First-principles data

1. LaWN3 (C2/m): HSE06 hybrid DFT computed smallest direct gap 1.019 eV [lab value: LaWN3 (R3c): smallest direct gap = 2.2 eV (powder)]
2. ordered Ta0.5Nb0.5C (#10), P4/mmm-ordered: PET-MAD-S 1.6 (machine-learned potential) volume 11.2 Å³ per atom
3. CdHgZnTe3 (#156): Stillinger-Weber (force field) bulk modulus 47 GPa
4. RuFe2AlC (P4/mmm), spins parallel: r2SCAN meta-GGA (remark: doubtful) volume 11.6 Å³ per atom
5. TiNb2Si3Ge3 (C2): rev-vdW-DF2 density of states within about 0.2 eV of the Fermi level 0.275 states/eV per atom
6. NiAgIr6 (P4/mmm), on the lattice of PtAgIr6: HSE06 hybrid DFT bulk modulus 262 GPa
7. Y2Co5P2 (#123): DFT (PBEsol) lattice constant a 3.836 Å, lattice constant c 8.276 Å, density 7.288 g/cm³, mean distance to the nearest neighbour 2.351 Å, shortest distance from P to its first shell of neighbours 2.134 Å, longest distance from P to its first shell of neighbours 2.134 Å
8. Li2TlGaSe4 (I-42m): SCAN (remark: doubtful: it includes the strain energy of another functional's geometry) energy of formation -0.85 eV per atom
9. Zr2Nb3Te4 (#8): r2SCAN meta-GGA volume 23.5 Å³ per atom
10. copper germanium telluride (Cu2GeTe3) (#71): PET-MAD-S 1.6 (machine-learned potential) bulk modulus 67 GPa
11. FeNiAs (#189): MACE-MPA-0 (machine-learned potential) (remark: not the ground state) elastic constant C44 36.61 GPa, Poisson's ratio (Hill average) 0.352, longitudinal speed of sound in a polycrystal 4.805 km/s, transverse speed of sound in a polycrystal 2.297 km/s, elastic Debye temperature 328.1 K
12. dibismuth tritelluride (Bi2Te3) (#164), ε_biax = +1% in the (0001) plane: r2SCAN+D3(BJ) hole mass (harmonic mean over directions) 0.308 m_e, energy relative to the unstrained cell 1.457 meV/atom, mean in-plane stress, positive in tension 0.664 GPa [lab value: unstrained Bi2Te3 (R-3m): hole mass = 0.2 m_e (300 K)]
13. Hf3Ir (Pm-3n): LAK energy of formation -0.46 eV per atom
14. Ga5Al3Se5S3 (P3m1): HSE06+D3(BJ) computed band gap 1.76 eV
15. ordered Ta0.5Nb0.5Zn3 (#123): HSE06 hybrid DFT (remark: without LO-TO splitting) top optical phonon 243 cm⁻¹
16. Ti3Mo3CN2 (#157), lattice fixed to that of Zr3Ti3CN2: r2SCAN+D3(BJ)-ATM density of states within about 0.2 eV of the Fermi level 0.431 states/eV per atom